Crystal & Space group & Case & observed & Theory & Remark & Result \\
\hline
ordered InP₀.₂₅As₀.₂₅Sb₀.₅ & R3m, No. 160 & - & - & DFT (PBE) & doubtful & density of states N(E) averaged over approximately EF ± 0.2 eV 0.049 states/eV per atom \\
Sc3GaO6 & R3 & - & - & optB88-vdW & - & theoretical smallest valence-to-conduction band gap at the same k-point 4.325 eV \\
TaSiC2 & P3m1 & -1% biaxial strain in the (0001) plane & - & PET-OMAD-S (machine-learned potential) & - & ΔE vs. the undeformed cell 2.892 meV atom⁻¹; avg. in-plane stress (+ = tension) -3.868 GPa \\
Li2PbIn & Fm-3m & - & - & DFT (PBE) & - & density of states N(E) averaged over approximately EF ± 0.2 eV 0.336 states/eV per atom; average vF 11.60 10⁵ m/s \\
Cd₆SSe₃Te₂ & C2/m, No. 12 & - & - & DFT-LDA & - & density of states N(E) averaged over approximately EF ± 0.4 eV 0.295 states/eV per atom \\
Ca₂ZrPtO₆ & C2/m, No. 12 & - & - & PET-OMat-S (machine-learned potential) & - & polycrystalline shear modulus in the Voigt-Reuss-Hill approximation 63.59 GPa; Hill Young's modulus EH 165.1 GPa; νH 0.298; polycrystalline longitudinal elastic wave velocity vl 5.970 km/s; shear sound speed (polycrystalline) 3.204 km/s; elastic Debye temperature θD 460.2 K \\
Y2GeSiO7 & C2/m & C2/m order with 0% unlike pairs & - & DFT (PBEsol) & - & theoretical band-gap energy 4.25 eV \\
MoCr₃O₈ & Pm, No. 6 & - & - & DFT (PBE) & - & average Mo-site bond length (6 nearest neighbors) 1.979 Å \\
In2PSb & R3m & on the lattice of In2PAs & - & DFT (PBE) & - & density of states at the Fermi energy 0.029 states/eV per atom \\
B1 CaS & - & +0.75% biaxial strain parallel to (001) & unstrained CaS (Fm-3m): smallest direct gap 5.3 eV & GW (G₀W₀@LDA) & - & theoretical smallest valence-to-conduction band gap at the same k-point 5.114 eV \\
3R-GaSe & - & - & band gap 2.1 eV (Photoluminescence) & GW (G₀W₀@PBE) & - & theoretical smallest valence-to-conduction band gap at the same k-point 1.958 eV \\
YAlO₃ & Imma, No. 74 & uniaxially strained by -0.75% along [100] & - & PET-OMAD-S (machine-learned potential) & - & ΔE vs. the undeformed cell 0.586 meV atom⁻¹; uniaxial stress (tension positive) -2.496 GPa \\
Mg & Fm-3m & - & Mg (P63/mmc): shear modulus 17 GPa (298 K, annealed); Mg (hcp, P63/mmc): Young's modulus 44.8 GPa & DFT (r2SCAN) & - & density of states N(E) averaged over approximately EF ± 0.2 eV 0.441 states/eV per atom; average vF 11.31 10⁵ m/s; polycrystalline shear modulus in the Voigt-Reuss-Hill approximation 15.81 GPa; Hill Young's modulus EH 41.88 GPa; elastic stiffness constant C11 47.65 GPa; elastic stiffness constant C12 35.77 GPa \\
W₂MoS₉ & Cmmm, No. 65 & - & - & DFT (PBE) & - & density of states N(E) averaged over approximately EF ± 0.4 eV 0.580 states/eV per atom \\
Li₂HfMoO₆ & R3, No. 146 & - & - & GW (G₀W₀@PBE) & - & theoretical smallest valence-to-conduction band gap at the same k-point 4.995 eV \\
cubic BaCl₂ & Fm-3m, No. 225 & +1.5% axial strain along [001] at fixed cross-section & - & PET-MAD-S 1.6 (machine-learned potential) & - & ΔE vs. the undeformed cell 1.248 meV atom⁻¹; uniaxial stress (tension positive) 0.786 GPa \\
LaYTi₂O₆ & P4/mmm, No. 123 & - & - & DFT (PBE) & - & formation energy -3.09 eV/atom \\
Tl₃ClBr₂ & P-6m2, No. 187 & +2.4% biaxial strain parallel to (0001) & - & PET-MAD-S 1.6 (machine-learned potential) & - & ΔE vs. the undeformed cell 2.824 meV atom⁻¹; avg. in-plane stress (+ = tension) 0.514 GPa \\
TiNb₂TaC₄ & P2/m, No. 10 & uniaxially strained by +2.4% along [010] & - & DFT (r2SCAN) & - & d_max from Ti to its first coordination shell 2.224 Å; mean ε_trans -0.527 % \\
rock-salt SnP & - & uniaxially strained by +3% along [001] & - & DFT (PBEsol) & - & mean atomic volume 21.4 A^3/atom \\
GaAl6P7 & R3m & - & - & MACE-MPA-0+D3(BJ) (machine-learned potential) & without LO-TO splitting & highest Γ-point phonon frequency 462 cm^-1 \\
HfTi2TaO8 & Cmmm & - & - & DFT (r2SCAN) & - & total magnetic moment per atom 0.08 μB/atom \\
AlB2-type HfB2 & P6/mmm & -0.8% uniaxial strain along [0001] & - & DFT (PBEsol) & - & softest optical mode frequency at q = 0 (negative if unstable) 457.7 cm^-1 \\
ordered Ba₀.₅Sr₀.₅ZrO₃ & P4/mmm, No. 123 & biaxially strained by +3.6% in the (001) plane, cell otherwise fixed & - & DFT (r2SCAN) & - & theoretical band-gap energy 3.50 eV \\